Task: estimate the GGA-PBEsol result for rock-salt SnSb (Fm-3m).
Answer: density of electronic states g(E) within roughly 0.2 eV on either side of the Fermi level 0.454 states/eV per atom and mean magnitude of the group velocity on the Fermi surface 13.33 10⁵ m/s

Task: estimate the MACE-MPA-0 (machine-learned potential) result for CdZnIn4O8 (F-43m).
Answer: volume per atom 13.9 Å³/atom

Q: What does Stillinger-Weber (force field) give for HgS$_2$Te$_2$Zn$_3$ (P3m1) (-1.5% biaxial strain in the (0001) plane)?
A: The strain energy per atom is 5.960 meV atom⁻¹ and the mean in-plane normal stress in the tension-positive convention is -2.571 GPa.

Q: What does PW91 give for an atomically thin sheet of ReTiS$_{4}$?
A: The vacuum work function is 5.89 eV.

Q: What does MACE-MPA-0 (machine-learned potential) give for K2NaMnF6 (I4/mmm) (+1.2% biaxial strain in the (001) plane)?
A: The strain energy per atom is 1.124 meV atom⁻¹ and the mean in-plane normal stress in the tension-positive convention is 0.931 GPa.

Task: estimate the LDA result for Cu$_3$GeO$_4$ (Cm) (at 3 GPa).
Answer: density of electronic states g(E) within roughly 0.2 eV on either side of the Fermi level 0.577 states/eV per atom

Q: What does LDA give for BeCdHgSe$_3$ (P3m1) (remark: doubtful: the gap is so narrow that the bands may be inverted)?
A: The hole effective mass m$_h$* harmonically averaged over directions is 0.079 m_e.

Task: estimate the GGA-PBEsol result for O$_8$Sn$_3$Zn$_2$ (C2/m) (at 1.5 GPa).
Answer: volume per atom 12.3 Å³/atom

Q: What does r²SCAN give for a sheet of ZrS2 (on the lattice of SnS2)?
A: The ionisation energy is 6.77 eV.

Task: estimate the LDA result for ZnSnO2 (P4mm).
Answer: E$_f$ -1.25 eV per atom

Task: estimate the r²SCAN result for Sc3AlGaN5 (Imm2) (+1.5% biaxial strain in the (010) plane).
Answer: volume per atom 10.6 Å³/atom

Task: estimate the MACE-MPA-0 (machine-learned potential) result for CsCl-type cobalt monosilicide (at 1.5 GPa) (remark: without LO-TO splitting).
Answer: maximum zone-center phonon frequency (no LO-TO splitting) 303 cm⁻¹
Experiment gives CoSi (B20 cubic, P213) at ambient pressure a highest zone-centre phonon of 423.4 cm⁻¹ (single crystal, 40 K, inelastic neutron scattering).

Task: estimate the GGA-PBEsol result for Al$_2$InO$_6$Sc (R3) (+1% biaxial strain in the (10-10) plane).
Answer: strain energy per atom 1.738 meV atom⁻¹ and mean in-plane normal stress in the tension-positive convention 3.095 GPa

Task: estimate the GGA-PBE result for InGa4BN6 (P3m1).
Answer: theoretical bandgap 0.85 eV

Task: estimate the r²SCAN result for Cr$_4$LiO$_8$Sb (Imm2).
Answer: electron effective mass 0.82 m_e

Task: estimate the PET-MAD-S 1.6 (machine-learned potential) result for CHf$_2$Mo$_2$N$_3$ (P$\bar{6}$m2) (+3% uniaxial strain along [11-20]).
Answer: strain energy per atom 11.24 meV atom⁻¹ and axial stress under uniaxial loading (tensile positive) 10.69 GPa

Q: What does GGA-PBEsol give for Mo$_2$NbTi (Fm$\bar{3}$m)?
A: The calculated density is 8.752 g/cm^3, the mean NN distance is 2.737 Å, the lattice parameter along the a axis is 6.320 Å and the ⟨d$_{NN}$⟩ (Ti site, 8-fold coordination) is 2.737 Å.

Q: What does GGA-PBEsol give for CoFe$_2$Ni (Cmmm)?
A: The density of electronic states g(E) within roughly 0.2 eV on either side of the Fermi level is 0.929 states/eV per atom, the mean magnitude of the group velocity on the Fermi surface is 2.905 10⁵ m/s, the spin polarisation near the Fermi level is -53.51 % and the highest spin moment of any atom is 2.585 Bohr magnetons.

Q: What does GFN1-xTB (tight binding) give for GaInN$_2$ (Cm) (-0.75% biaxial strain in the (010) plane)?
A: The volume per atom is 14.8 Å³/atom.

Q: What does optB86b-vdW give for S$_4$SnTa (P2/m)?
A: The density of electronic states g(E) within roughly 0.2 eV on either side of the Fermi level is 0.413 states/eV per atom.

Task: estimate the rev-vdW-DF2 result for AsBrMo (P$\bar{6}$m2).
Answer: density of electronic states g(E) within roughly 0.2 eV on either side of the Fermi level 0.950 states/eV per atom

Q: What does GGA-PBEsol give for LiNRu (P6$_3$mc) (+2.4% biaxial strain in the (0001) plane, other dimensions held)?
A: The mean NN distance is 2.093 Å, the smallest first-neighbour distance of lithium is 2.450 Å and the longest Li bond length in the first coordination shell is 2.450 Å.

Q: What does GGA-PBEsol give for SrCaTi2O6 (I-42m)?
A: The lattice parameter along the a axis is 5.413 Å, the length of lattice vector c is 7.814 Å, the calculated density is 4.634 g/cm^3, the mean NN distance is 2.059 Å, the smallest first-neighbour distance of oxygen is 1.949 Å and the longest O bond length in the first coordination shell is 1.953 Å.

Q: What does GGA-PBEsol give for wurtzite boron arsenide (P6$_3$mc)?
A: The G$_H$ is 129.7 GPa, the VRH Young's modulus is 297.9 GPa, the elastic stiffness coefficient c$_{11}$ is 332.1 GPa, the elastic stiffness coefficient c$_{12}$ is 58.97 GPa and the elastic stiffness coefficient c$_{13}$ is 28.33 GPa.
In the lab, BAs (cubic, F-43m) shows a Young's modulus of 388 GPa (single crystal). In the lab, BAs (zinc blende, F-43m) shows a shear modulus of 128 GPa (single crystal, from measured elastic constants).